First-principles data

| formula | space group | case | functional | result | lab value |
|---|---|---|---|---|---|
| La2S3 | Pnma | - | r2SCAN+rVV10 | magnetic moment per atom 0.00 μB/atom | - |
| Cu3ScSe3 | R-3 | (0001) surface | r2SCAN meta-GGA | ionization potential (IP) 5.54 eV | - |
| HgZn2Te3 | Cc | - | strained cells' stresses (r2SCAN+rVV10) | P-wave modulus (AMSET input) 77 GPa | - |
| NbTi₂O₆ | P4₂/mnm, No. 136 | - | r2SCAN+rVV10 | shear elastic modulus 105 GPa; modulus of elasticity 275 GPa | - |
| In2SeS | P3m1 | - | HSE06 hybrid DFT | computed bandgap 1.01 eV | - |
| PdHF₆ | C2/c, No. 15 | - | HSE06 hybrid DFT | computed bandgap 1.72 eV | - |
| Zn₃MgTe₄ | P-43m, No. 215 | - | DD-r2SCANH with spin-orbit coupling | computed bandgap 2.43 eV | Zn3MgTe4 (alloy, F-43m): band gap 2.4 eV (UV-vis-NIR transmittance) |
| Rh₅Fe₂Ge | Pbam, No. 55 | - | r2SCAN, with independent particles | extinction coefficient k of the film at 248 nm 2.34; optical constant n of the film at a wavelength of 248 nm 1.44 | - |